[GFN1-xTB (tight binding)] monoclinic ordered WS₁.₅Se₀.₅ (space group Cm, no. 8), under an applied pressure of 4 GPa: reciprocal of the direction-averaged inverse hole effective mass = 0.506 mₑ
[GGA-PBE] HfTiNi2Sn2 (space group Pmn21): lattice parameter along the a axis = 4.272 Å, unit-cell parameter b = 8.533 Å, c = 6.049 Å, theoretical density = 8.753 g/cc, average nearest-neighbor distance = 2.577 Å, distance from hafnium to the closest atom in its first coordination shell = 2.624 Å
[GGA-PBE] tetragonal IrCoAl₂ (space group P4/mmm, no. 123): theoretical density = 9.962 g/cc, average nearest-neighbor distance = 2.523 Å, lattice parameter along the a axis = 2.951 Å, c = 5.839 Å, average nearest-neighbor distance at the 8-coordinate Ir site = 2.598 Å
[GGA-PBE] monoclinic Na₂H₂OS (space group Pm, no. 6): mean atomic volume = 15 Å³ per atom
[WC] orthorhombic Ca₂ZrSnO₆ (space group Pmm2, no. 25): me* = 0.40 mₑ
[GGA-PBE] rock salt YS: average DOS within approximately ±0.2 eV of the Fermi level = 0.460 states/eV per atom, average Fermi velocity = 8.636 10⁵ m/s
[TPSS] tetragonal BaMnPSb (space group I4/mmm, no. 139): net magnetic moment μ = 0.0 μB per atom
[DFT-LDA] rhombohedral CoNiSi₄ (space group R3̄m, no. 166), biaxial ε∥ = -1%, (0001) plane: mean atomic volume = 12 Å³ per atom
[PBEsol+D3(BJ)] rhombohedral Li₄Au₂SnPb (space group R3m, no. 160), same cell size and shape as Li₄Au₂GaPb: average DOS within approximately ±0.2 eV of the Fermi level = 0.242 states/eV per atom
[EAM (force field)] tetragonal FeAu₂Ni (space group P4/mmm, no. 123) (remark: not the ground state): single-crystal elastic constant C44 = 64.73 GPa, Poisson's ratio (Hill) = 0.376, longitudinal sound velocity vl (polycrystalline) = 3.671 km/s, transverse acoustic velocity vT in polycrystalline form = 1.638 km/s, Debye temperature (elastic) = 227.6 K
[GW (G0W0@PBEsol)] tetragonal BaCdPF (space group P4/nmm, no. 129): theoretical VBM–CBM gap = 1.9 eV
[GGA-PBE] monoclinic GaAl₂P₃ (space group Cm, no. 8): formation energy = -0.6 eV per atom
[DFT-LDA] SrZrO3 (space group Imma): mean atomic volume = 13 Å³ per atom; vs measured: SrZrO3 (Pnma): volume 13.79 Å³/atom (diffraction)
[LDA (VWN)] Na2PbNP (space group P4/mmm): average DOS within approximately ±0.2 eV of the Fermi level = 1.063 states/eV per atom
[GGA-PBEsol] SnS, 2D sheet, uniaxial ε = +0.8% along the shortest lattice translation: lowest Γ-point phonon frequency excluding acoustic modes (imaginary reported as negative) = 42.38 1/cm
[r²SCAN] trigonal Y₂InN₃ (space group P3̄m1, no. 164): theoretical VBM–CBM gap = 1.7 eV
[GGA-PBEsol] orthorhombic Co₃Pt₃Ni₂ (space group Pmm2, no. 25): net magnetic moment μ = 1.0 μB per atom
[rev-vdW-DF2] orthorhombic ordered PbS₀.₂₅Se₀.₇₅ (space group Pmm2, no. 25): theoretical direct band gap = 0.304 eV
[PET-OMAD-S (machine-learned potential)] monoclinic Pb₅SnS₄Se₂ (space group C2/m, no. 12), -3% strain applied along the [010] axis: strain energy = 2.923 meV per atom, axial stress under uniaxial loading (tensile positive) = -1.160 GPa
[PBE+D3(BJ)] orthorhombic B₄N₂PAs (space group Imm2, no. 44) (remark: without LO-TO splitting): highest-frequency Γ mode without LO–TO splitting = 1338 1/cm
[SevenNet-0 (machine-learned potential)] orthorhombic Fe₂CoPt (space group Pmmm, no. 47): modulus of rigidity (Hill average) = 51.42 GPa, E_VRH = 138.2 GPa, Poisson's ratio (Hill) = 0.344, longitudinal sound velocity vl (polycrystalline) = 4.181 km/s, transverse acoustic velocity vT in polycrystalline form = 2.041 km/s, Debye temperature (elastic) = 295.7 K
[DFT-LDA] Ba2SiN2Cl2 (space group C2/m): formation energy = -1.8 eV per atom
[PET-OMat-S (machine-learned potential)] tetragonal ordered AlSb₀.₅As₀.₅ (space group P4̄m2, no. 115): lowest Γ-point phonon frequency excluding acoustic modes (imaginary reported as negative) = 49.98 1/cm
[SevenNet-l3i5 (machine-learned potential)] cubic ordered Ba₀.₅Sr₀.₅HfO₃ (space group Fm3̄m, no. 225): modulus of rigidity (Hill average) = 97.90 GPa, E_VRH = 244.2 GPa, single-crystal elastic constant C11 = 322.6 GPa, single-crystal elastic constant C12 = 80.03 GPa, single-crystal elastic constant C44 = 84.81 GPa, Poisson's ratio (Hill) = 0.247